According to HSE06, cubic ordered IrAl₀.₅Ga₀.₅ (#225) has a computed band gap of 0.0 eV. At the GW (G0W0 from r2SCAN) level, a free-standing 2D crystal of PbFI shows a computed band gap of 4.0 eV. According to HSE12s, hexagonal close-packed Al (+1.6% strain applied along the [0001] axis) has a computed band gap of 0.0 eV. In experiments on unstrained Al (Fm-3m), the band gap is 0 eV (a metal, no gap). At the HSE12 level, trigonal MgAs₂O₆ (#162) shows a computed band gap of 5.9 eV. At the PBEsol level, Sc4LiCu2Zn (R-3m) shows a computed band gap of 0.0 eV. At the PBEsol level, orthorhombic Al₄N₃P (#38) shows a computed band gap of 0.0 eV. According to HSE12s, VPtGa (Cmcm) (-4.5% uniaxial strain along [010]) has a computed band gap of 0.0 eV. At the DSH level, Li3AgI4 (Pmm2) shows a computed band gap of 5.6 eV. At the HSE06 level, monoclinic AlCu₁₁ (#12) shows a computed band gap of 0.0 eV. According to DD-r2SCANH, C4H3N3 (Pc) (+4.5% uniaxial strain along [001]) has a computed band gap of 7.3 eV. According to HSE06, Sr2SnH8 (C2/m) has a computed band gap of 3.2 eV. According to HSE06, hexagonal LuCu₂Al₃ (#191) has a computed band gap of 0.0 eV. At the HSE06 level, β-MoSi₂ (uniaxially strained by -1.5% along [11-20], zero transverse strain) shows a computed band gap of 0.5 eV. At the GW (G0W0 from PBE) level, rhombohedral ordered LaAl₀.₅In₀.₅O₃ (#148) shows a computed band gap of 6.0 eV. At the LDA level, chalcopyrite ZnGeAs₂ (at 0.5 GPa) shows a computed band gap of 0.2 eV. As measured, ZnGeAs2 (chalcopyrite, I-42d) at ambient pressure has a band gap of 1.15 eV (300 K). At the MS-B86bl level, Ti2Te3 (R-3) shows a computed band gap of 0.0 eV. According to HISS, monoclinic HfTaSeTe₃ (#6) (-1% (001) biaxial strain) has a computed band gap of 0.0 eV. At the r2SCAN+D3(BJ) level, C4H5F2NO2 (P21/c) (at 4.5 GPa) shows a computed band gap of 6.1 eV. According to r²SCAN, monoclinic Au₈Zn₂Mg (#12) (cell parameters taken from Au₈Zn₂Ga) has a computed band gap of 0.0 eV. According to LDA, orthorhombic MoPtGa (#65) (uniaxially strained by +2% along [100], zero transverse strain) has a computed band gap of 0.0 eV. According to r2SCANh, orthorhombic BaSi₂ (+3.6% (100) biaxial strain) has a computed band gap of 1.4 eV. Experimentally, unstrained BaSi2 (orthorhombic BaSi2 type, Pnma) has a band gap of 1.3 eV (300 K, indirect). At the PBEsol level, monoclinic Ti₅Au (#12) shows a computed band gap of 0.0 eV. At the r2SCAN+D3(BJ) level, monoclinic ordered Bi₂Te₁.₅S₁.₅ (#8) shows a computed band gap of 1.1 eV. In the lab, Bi2Te1.5S1.5 (alloy, R-3m) shows a band gap of 0.2 eV (ARPES at 10-80 K). According to PBEsol, VCo2 (Immm) (on the lattice of VPt2) (remark: doubtful) has a computed band gap of 0.0 eV. According to HSE06, tetragonal Ti₂RuNi₂Si₅ (#107) (ordered I4mm structure with 69% unlike-atom pairs) has a computed band gap of 0.0 eV. According to PBEsol, orthorhombic SrPdS₂O (#63) has a computed band gap of 0.0 eV. At the HSE12s level, tetragonal Lu₄ZrAg₅ (#123) (cell parameters taken from Sc₄ZrAg₅) shows a computed band gap of 0.0 eV. At the DSH level, monoclinic SbInO₃ (#8) shows a computed band gap of 5.2 eV. At the r²SCAN level, orthorhombic ScGe₂ (#63) (-0.8% (001) biaxial strain) shows a computed band gap of 0.0 eV. Measurements on unstrained ScGe2 (Cmcm) find a band gap of 0 eV (a metal, no gap). At the PBEsol level, orthorhombic Ca₂AuZn₂ (#71) shows a computed band gap of 0.0 eV. At the PBEsol+DMFT level, trigonal V₆NiP (#147) shows a computed band gap of 0.0 eV. According to LDA, SrSiF6 (R-3) (on the lattice of SrGeF6) (remark: doubtful: it relaxed to a cell whose proportions differ from the given one's by over 8%) has a computed band gap of 7.4 eV.